First-principles data

| compound | symmetry | case | method | remark | ω_max(Γ) [cm-1] | experimental value |
|---|---|---|---|---|---|---|
| PtAg3 | Pm-3m | at 8 GPa | DFT-HSE06 | without LO-TO splitting | 198 | - |
| rhombohedral AlCo3Ti2 | R-3m, No. 166 | on the lattice of Sc2Co3Al | PET-OMat-S (machine-learned potential) | without LO-TO splitting | 436 | - |
| tetragonal PdCo2FeN | P4/mmm, No. 123 | +3.38% shear strain between [110] and [001] | DFT-PBEsol | without LO-TO splitting | 618 | - |
| tetragonal Pb3S2Se | I4/mmm, No. 139 | - | DFT-PBEsol | without LO-TO splitting | 185 | - |
| rhombohedral In7N3Sb4 | R3, No. 146 | - | DFT-PBEsol | without LO-TO splitting | 478 | - |
| tetragonal NOClF4 | I4cm, No. 108 | at 3 GPa | vdW-DF-cx | without LO-TO splitting | 2044 | - |
| tetragonal VTa5 | P4/mmm, No. 123 | +3% uniaxial strain along [110] | DFT-HSE06 | without LO-TO splitting | 215 | - |
| Hf3S3Se2Te | P3m1 | - | r²SCAN+D3(BJ) | without LO-TO splitting | 318 | - |
| tetragonal GaNiGe | P4/nmm, No. 129 | - | MACE-MPA-0 (machine-learned potential) | without LO-TO splitting | 223 | - |
| tetragonal AgRh2Y3 | P4/mmm, No. 123 | +1.5% biaxial strain in the (001) plane | SOGGA | without LO-TO splitting | 199 | - |
| Mg3Zn3S2Se4 | Cm | +1% uniaxial strain along [010] | DFT-r2SCAN | without LO-TO splitting | 346 | - |
| orthorhombic Cu4CdSrO6 | Pmm2, No. 25 | - | MACE-MPA-0 (machine-learned potential) | without LO-TO splitting | 549 | - |
| trigonal SnCd5S4Te2 | P3m1, No. 156 | - | DFT-PBEsol | without LO-TO splitting | 279 | - |
| Ti2MnIr2CuGa2 | P-4m2 | - | DFT-r2SCAN | without LO-TO splitting | 315 | - |
| rhombohedral TiLi2Cl6 | R-3, No. 148 | - | r²SCAN+D3(BJ)-ATM | without LO-TO splitting | 385 | - |
| tetragonal TbNaO2 | I41/amd, No. 141 | +1% biaxial strain in the (001) plane, other dimensions held | DFT-PBEsol | without LO-TO splitting | 393 | - |
| BaSrCa2P2O | I4mm | -0.5% uniaxial strain along [001] | DFT-PBEsol | without LO-TO splitting | 383 | - |
| FeSi-type ruthenium monosilicide | P213, No. 198 | +3% uniaxial strain along [001] | CHGNet 0.3.0 (machine-learned potential) | without LO-TO splitting | 206 | - |
| rhombohedral zinc hexafluorotitanate | R-3, No. 148 | - | r²SCAN+D3(BJ) | without LO-TO splitting | 654 | - |
| Ti2RhNi | P4/mmm | - | DFT-HSE06 | without LO-TO splitting | 330 | - |
| monoclinic Al3InN3As | Pm, No. 6 | at 4 GPa | PET-OMAD-S (machine-learned potential) | without LO-TO splitting | 735 | - |
| SrTiO3 | R3c | - | DFT-r2SCAN | without LO-TO splitting | 838 | SrTiO3 (cubic perovskite, Pm-3m): highest zone-centre phonon = 546 cm⁻¹ (earlier experimental reports) |
| rhombohedral ThSrBr6 | R-3, No. 148 | - | DFT-HSE06 | without LO-TO splitting | 188 | - |
| NaAgCdSnO4 | I-4 | - | DFT-r2SCAN | without LO-TO splitting | 648 | - |
| tetragonal Pt3CaB | P4mm, No. 99 | - | optPBE-vdW | without LO-TO splitting | 591 | - |
| tetragonal HgAg2GeTe4 | I-42m, No. 121 | - | DFT-PBEsol | without LO-TO splitting | 215 | - |
| NbMnFe | Imma | - | DFT-HSE06 | without LO-TO splitting | 332 | - |
| Al2GeS | I-42d | - | DFT (LDA) | without LO-TO splitting | 396 | - |
| trigonal Al3In3Sb2As4 | P3m1, No. 156 | -3% biaxial strain in the (11-20) plane | DFT-HSE06 | without LO-TO splitting | 390 | - |
| triclinic AgTiF6 | P-1, No. 2 | - | DFT-HSE06 | without LO-TO splitting | 657 | - |
| Li2CdF6 | Fm-3m | - | DFT (LDA) | without LO-TO splitting | 545 | - |
| monoclinic Al4InAs2Sb3 | Cm, No. 8 | +2% uniaxial strain along [010] | PET-OMAD-S+D3(BJ) (machine-learned potential) | without LO-TO splitting | 348 | - |